## 8-manganese tetraphosphide, Mn-site Mo
r²SCAN, against HSE06's band edges results
defect's acceptor level, above the valence-band top: 0.25 eV
defect's deepest level, from the nearer band edge: 0.25 eV
peak of the defect's emission: 1.33 eV
defect's classical barrier to capture: 6.50 eV

## rhombohedral Bi2Se3 [R-3m]
DFT-HSE06 results
computed least direct gap: 1.03 eV
computed band gap with spin-orbit coupling: 0.34 eV
experimental value: band gap = 0.27 eV (tetradymite, 298 K), band gap = 0.22 eV (rhombohedral tetradymite, 10 K, luminescence)

## orthorhombic HfTi₂N(100) slab [#65]
the study of adsorption in HSE06 (starting from r²SCAN's structures) results
adsorption energy of H by HSE06: -1.28 eV
adsorption energy of N by HSE06: -2.90 eV
adsorption energy of H less that of N by HSE06: 1.623 eV

## orthorhombic Sc₅VRu₆(100) slab [#65]
DFT-r2SCAN results
surface energy: 2.12 J/m²

## Ca3V2O8 [C2/m]
DFT-r2SCAN results
net moment: 0.00 μB per atom

## tetragonal Na₂Sm₂Ti₃O₁₀ [#139]
G₀W₀@r²SCAN results
remark: 4f levels left out
least direct gap by G0W0 from r2SCAN: 4.53 eV
excess of the least direct gap over the band gap by G0W0 from r2SCAN: 0.38 eV

## cubic Hf₃Ru₄In(110) slab [#229], slab: large
DFT-r2SCAN results
adsorption energy of H2O by r2SCAN: -0.88 eV
adsorption energy of NH3 by r2SCAN: -1.12 eV
adsorption energy of H2O less that of NH3 by r2SCAN: 0.239 eV

## garnet-type Mg₃Al₂Ge₃O₁₂
DFT-r2SCAN results
shear modulus: 69 GPa
Young's modulus: 179 GPa

## Ca8Al8O19 [Cm], (110) surface
DFT-r2SCAN results
surface energy: 1.48 J/m²

## Tc2Fe3Al4 [P-3m1], (10-10) surface
DFT-r2SCAN results
surface energy: 2.07 J/m²

## orthorhombic ThGe [#62]
DFT-r2SCAN results
bulk modulus: 87 GPa

## rhombohedral BiAsTeSe₂ [#160]
rev-vdW-DF2 results
density: 6.83 g/cm³
energy above competing phases: 5 meV/atom

## rhombohedral Pd₃Cu(0001) slab [#166]
DFT-r2SCAN results
surface energy: 1.41 J/m²

## DyPd2Ga [Pnma]
DFT-r2SCAN results
energy of formation: -0.94 eV per atom

## rhombohedral antimony(III) telluride [#166]
HSE06 with spin-orbit coupling results
computed band gap: 0.00 eV
experimental value: band gap = 0.3 eV (tetradymite, 298 K)

## LaGeSi [I41md], (105) surface
DFT-r2SCAN results
adsorption energy of whole H2 in r2SCAN: -0.15 eV

## α-Y₂TiO₅
DFT-PBEsol results
density: 4.82 g/cm³
energy above competing phases: -17 meV/atom

## tetragonal Cu₂GaAlTe₄ [#82]
HSE06 with spin-orbit coupling results
excess of the least direct gap over the band gap by HSE06 with spin-orbit coupling: 0.11 eV
narrowing of HSE06's band gap by spin-orbit coupling: 0.22 eV

## rhombohedral ordered Mg₀.₅Cd₀.₅O [#166]
DFT-r2SCAN results
remark: the crystal is unstable
energy to give off O2: 4.56 eV per molecule

## hexagonal ZrRuAs [#189]
DFT-r2SCAN results
density: 9.02 g/cm³
energy above competing phases: 7 meV/atom
cohesive energy: 5.90 eV/atom
states at Fermi level: 0.79 per eV per atom

## rhombohedral Ba₆YO₇ [#148]
r²SCAN+rVV10 results
volume: 19.5 Å³ per atom

## cubic Sn₆GeO₈ [#216]
DFT-HSE06 results
computed band gap: 2.15 eV

## cubic Ba₄Ru₆O₁₉ [#197]
DFT-r2SCAN results
volume: 14.4 Å³ per atom

## monoclinic Ba₃CaCr₄(PO₄)₈ [#5]
DFT-HSE06 results
energy of formation: -2.48 eV per atom